When a neutral Sc monovacancy (V_Sc) (site 1 of 2) in ordered Sc0.5In0.5N (P-3m1) (36-atom cell) is calculated with revPBE (remark: doubtful), the net μ_spin per cell is 1 μB.
We ran HSE on a (11-20) film of AlSb (about 11 Å thick, with As for the outermost Sb) and found that its electron affinity is 3.80 eV.
When a sheet of r-BN (R3m) (1 layer) is calculated with r²SCAN, the ionization energy is 6.05 eV.
When BaHg(110) surface (Pm-3m) (8.7 Å film) is calculated with GGA-PBEsol, the surface energy is 0.50 J/m2.
We ran GGA-PBE on a Sb substitutional on Ge (Sb_Ge) in ordered Si1.5Ge0.5C (P3m1) (1 in 4) and found that its density of electronic states g(E) within roughly 0.4 eV on either side of the Fermi level is 0.210 states/eV per atom.
When a Ni substitutional on Sc (Ni_Sc) in B2 ScAl (1 in 16) is calculated with r²SCAN, the substitution energy is 0.55 eV.
We ran GGA-PBE on IrPd (P4/mmm) and found that its volume per atom is 14.8 Å3/atom.
In the lab, undoped Al2O3 (phase not stated) shows a band gap of 8.7 eV. When a N substitutional on O (N_O) in Al2O3 (aluminium oxide) (R-3) (1 in 24) is calculated with r²SCAN, the theoretical largest spacing between adjacent energy levels near the Fermi level is 4.249 eV and the theoretical HOMO-LUMO gap is 2.023 eV.
We ran r2SCAN+D3(BJ) on InGa4Al3Sb4As4 (Pm) (remark: doubtful: it includes the strain energy of another functional's geometry) and found that its enthalpy of formation is -0.31 eV atom⁻¹.
Measurements on GeSe (Pnma) find a smallest direct gap of 1.52 eV (nanostructure, 4 layers, diffuse reflectance). When an ultrathin sheet of orthorhombic germanium monoselenide (3 layers) is calculated with r²SCAN, the theoretical min. direct gap is 1.149 eV.
We ran r²SCAN on a Sb substitutional on Si (Sb_Si) (site 1 of 4) in TiTaSi4 (C2) (1 in 20) and found that its lattice parameter a is 3.564 angstrom, its b-axis lattice constant is 14.01 angstrom, its cell length c is 3.582 angstrom, its average of the 8 shortest interatomic distances from the doping site is 2.778 angstrom and its volume change per atom is 3.013 %.
When TiGeSi(001) surface (C2/c) (4.4 Å film) is calculated with GGA-PBE, the density of electronic states g(E) within roughly 0.2 eV on either side of the Fermi level is 0.752 states/eV per atom.